SrSc2O4 in Fd-3m; hybrid DFT (HSE06); calculated widest gap near the Fermi level: 5.328 eV; calculated gap between filled and empty levels: 5.328 eV
chalcopyrite AgGaS2 in I-42d, Cu substituting for Ga, 1 in 8; hybrid DFT (HSE06); calculated widest gap near the Fermi level: 1.665 eV; calculated gap between filled and empty levels: 0.000 eV; net spin moment of the cell: 2 μB; largest spin moment on one atom: 0.440 μB; vs lab value: undoped AgGaS2 (I-42d): band gap 2.67 eV (powder, UV-visible diffuse reflectance)
ordered Hf0.5Zr0.25Ti0.25O2 in P-42m; hybrid DFT (HSE06); calculated widest gap near the Fermi level: 5.248 eV; calculated gap between filled and empty levels: 5.248 eV
AgBSe2, substitutional Ga impurity at the B site (GaB) in a sheet, substitution level 1/8; DFT (r2SCAN); calculated widest gap near the Fermi level: 1.852 eV; calculated gap between filled and empty levels: 1.852 eV
RbCuO in I4/mmm, substitutional Ba impurity at the Rb site (BaRb), substitution level 1/12; DFT-PBEsol; calculated widest gap near the Fermi level: 1.045 eV; calculated gap between filled and empty levels: 0.000 eV
ordered Hf0.25Zr0.5Ti0.25O2 in C2/m, substitutional H impurity at the O site (HO) (next to 1 Hf and 2 Zr), substitution level 1/24; hybrid DFT (HSE06); calculated widest gap near the Fermi level: 2.587 eV; calculated gap between filled and empty levels: 1.651 eV; net spin moment of the cell: 1 μB; largest spin moment on one atom: 0.763 μB
Ga2AlAs3 in P3m1, Zn substituting for Al (site 2 of 2), 1 in 6; DFT-PBEsol; calculated widest gap near the Fermi level: 0.640 eV; calculated gap between filled and empty levels: 0.000 eV
Ba2CuF6 in Cmce, neutral F vacancy (12-fold site), 36-atom cell; DFT-PBEsol; calculated widest gap near the Fermi level: 2.602 eV; calculated gap between filled and empty levels: 0.000 eV